{"compound": "MgNi₂Si₂", "space_group": "I4/mmm", "method": "the RPA on the bulk modulus (on r2SCAN's orbitals)", "bulk modulus by the RPA [GPa]": 121}
{"compound": "C₃PbZr₄", "space_group": "R3̄m", "method": "the RPA on the bulk modulus (on r2SCAN's orbitals)", "bulk modulus by the RPA [GPa]": 163}
{"compound": "As₄CaTh₃", "space_group": "Pm3̄m", "method": "the RPA on the bulk modulus (on r2SCAN's orbitals)", "bulk modulus by the RPA [GPa]": 96.8}
{"compound": "AgCu2PSe4", "space_group": "I-42m", "method": "the RPA on the bulk modulus (on r2SCAN's orbitals)", "bulk modulus by the RPA [GPa]": 71}
{"compound": "delafossite CuO₂Y", "space_group": "R3̄m", "method": "the RPA on the bulk modulus (on r2SCAN's orbitals)", "bulk modulus by the RPA [GPa]": 124.3}
{"compound": "NZr₃", "space_group": "P6₃22", "method": "the RPA on the bulk modulus (on r2SCAN's orbitals)", "bulk modulus by the RPA [GPa]": 146}
{"compound": "Hf₂N₃Y", "space_group": "P3̄m1", "method": "the RPA on the bulk modulus (on r2SCAN's orbitals)", "bulk modulus by the RPA [GPa]": 244.7}
{"compound": "HgOZr₃", "space_group": "Cmcm", "method": "the RPA on the bulk modulus (on r2SCAN's orbitals)", "bulk modulus by the RPA [GPa]": 147}
{"compound": "cubic indium monoarsenide", "space_group": "F4̄3m", "method": "the RPA on the bulk modulus (on r2SCAN's orbitals)", "bulk modulus by the RPA [GPa]": 60.3, "lab value": "bulk modulus 58 GPa (cubic)"}
{"compound": "Cu₂Sc", "space_group": "I4/mmm", "method": "the RPA on the bulk modulus (on r2SCAN's orbitals)", "bulk modulus by the RPA [GPa]": 107.7}
{"compound": "Hf₃N₄Y", "space_group": "Cmmm", "method": "the RPA on the bulk modulus (on r2SCAN's orbitals)", "bulk modulus by the RPA [GPa]": 256}
{"compound": "C₂HfZr₂", "space_group": "C2/c", "method": "the RPA on the bulk modulus (on r2SCAN's orbitals)", "bulk modulus by the RPA [GPa]": 175}
{"compound": "CuPtY", "space_group": "Pnma", "method": "the RPA on the bulk modulus (on r2SCAN's orbitals)", "bulk modulus by the RPA [GPa]": 128}
{"compound": "stannite-type CZGeS", "method": "the RPA on the bulk modulus (on r2SCAN's orbitals)", "bulk modulus by the RPA [GPa]": 79.1}
{"compound": "cubic Laves phase W₂Zr", "method": "the RPA on the bulk modulus (on r2SCAN's orbitals)", "bulk modulus by the RPA [GPa]": 226}
{"compound": "RbInTe2", "space_group": "I4/mcm", "method": "the RPA on the bulk modulus (on r2SCAN's orbitals)", "bulk modulus by the RPA [GPa]": 20}
{"compound": "C15 HfW2", "space_group": "Fd-3m", "method": "the RPA on the bulk modulus (on r2SCAN's orbitals)", "bulk modulus by the RPA [GPa]": 231}
{"compound": "N₃ScY₂", "space_group": "P3̄m1", "method": "the RPA on the bulk modulus (on r2SCAN's orbitals)", "bulk modulus by the RPA [GPa]": 182}
{"compound": "CsCl-type ruthenium monosilicide", "method": "the RPA on the bulk modulus (on r2SCAN's orbitals)", "bulk modulus by the RPA [GPa]": 266}
{"compound": "chalcopyrite zinc silicon diphosphide", "space_group": "I4̄2d", "method": "the RPA on the bulk modulus (on r2SCAN's orbitals)", "bulk modulus by the RPA [GPa]": 94.7, "lab value": "bulk modulus 97.5 GPa (powder)"}
{"compound": "Ga₂O₆Sr₃", "space_group": "I4/mmm", "method": "the RPA on the bulk modulus (on r2SCAN's orbitals)", "bulk modulus by the RPA [GPa]": 129}
{"compound": "BiPd₆Sc", "space_group": "P4/mmm", "method": "the RPA on the bulk modulus (on r2SCAN's orbitals)", "bulk modulus by the RPA [GPa]": 158.9}
{"compound": "Al₄As₄CdS", "space_group": "R3m", "method": "the RPA on the bulk modulus (on r2SCAN's orbitals)", "bulk modulus by the RPA [GPa]": 72.1}
{"compound": "N₄TaZr₄", "space_group": "I4/m", "method": "the RPA on the bulk modulus (on r2SCAN's orbitals)", "bulk modulus by the RPA [GPa]": 249}
{"compound": "Ca₂Cu₃Rh", "space_group": "R3̄m", "method": "the RPA on the bulk modulus (on r2SCAN's orbitals)", "bulk modulus by the RPA [GPa]": 83}
{"compound": "chalcopyrite cadmium tin diphosphide", "space_group": "I4̄2d", "method": "the RPA on the bulk modulus (on r2SCAN's orbitals)", "bulk modulus by the RPA [GPa]": 66.5}
{"compound": "N₃Sc₂Zr", "space_group": "Immm", "method": "the RPA on the bulk modulus (on r2SCAN's orbitals)", "bulk modulus by the RPA [GPa]": 232}
{"compound": "Sr4Hf3O10", "space_group": "I4/mmm", "method": "the RPA on the bulk modulus (on r2SCAN's orbitals)", "bulk modulus by the RPA [GPa]": 160.4}
{"compound": "AsLa₄Te₇", "space_group": "P4̄m2", "method": "the RPA on the bulk modulus (on r2SCAN's orbitals)", "bulk modulus by the RPA [GPa]": 63.8}
{"compound": "KLiTe", "space_group": "P4/nmm", "method": "the RPA on the bulk modulus (on r2SCAN's orbitals)", "bulk modulus by the RPA [GPa]": 23.1}
{"compound": "elpasolite F₆NaRb₂Y", "method": "the RPA on the bulk modulus (on r2SCAN's orbitals)", "bulk modulus by the RPA [GPa]": 41}
{"compound": "AgIn₃P₂Te₂", "space_group": "P4̄m2", "method": "the RPA on the bulk modulus (on r2SCAN's orbitals)", "bulk modulus by the RPA [GPa]": 58.3}